When Li2W2O7 (P-1) (-2% biaxial strain in the (001) plane) is calculated with PET-OMat-S (machine-learned potential), the volume is 12.7 Å³ per atom. Experimentally, unstrained Li2W2O7 (P-1) has a volume of 12.26 Å³/atom (diffraction).
We ran PET-OMAD-S (machine-learned potential) on Sn2Hf4SiGeO16 (P-4m2, No. 115) and found that its volume is 12.0 Å³ per atom.
When Cd2ZnS3 (I-4m2) is calculated with SevenNet-l3i5 (machine-learned potential), the volume is 24.1 Å³ per atom.
We ran r2SCAN+D3(BJ) on copper(II) selenide (Fm-3m, No. 225) and found that its volume is 16.3 Å³ per atom. When CuSe (P63/mmc) is measured, the volume is 19.31 Å³/atom (diffraction).
We ran PET-OMat-S (machine-learned potential) on NiCu7 (Fm-3m, No. 225) (biaxially strained by -0.8% in the (001) plane) and found that its volume is 11.6 Å³ per atom.
When Hg6HfMg (P-6m2, No. 187) (-2.25% uniaxial deformation along [0001]) is calculated with DFT-r2SCAN, the volume is 21.4 Å³ per atom.
When InSc2N3 (I4/mmm, No. 139) is calculated with DFT (LDA), the volume is 11.4 Å³ per atom.
We ran DFT-PBEsol on TiWO4 (Pmn21, No. 31) (biaxially strained by +1% in the (001) plane) and found that its volume is 10.8 Å³ per atom.
When AlB3N4 (Imm2, No. 44) is calculated with PBE+D3(BJ), the volume is 10.3 Å³ per atom.
When In2Sc2YN5 (R3m, No. 160) (+0.75% uniaxial deformation along [11-20]) is calculated with PET-OMAD-S (machine-learned potential), the volume is 12.4 Å³ per atom.
When ZrSi2 (Cmcm) (+2.4% biaxial strain in the (001) plane) is calculated with PET-OMAD-S (machine-learned potential), the volume is 16.8 Å³ per atom. Experiment gives unstrained ZrSi2 (Cmcm) a volume of 16.79 Å³/atom (diffraction).
When CsK2Ni2O4 (Cmcm) is calculated with PBE+U, the volume is 17.6 Å³ per atom.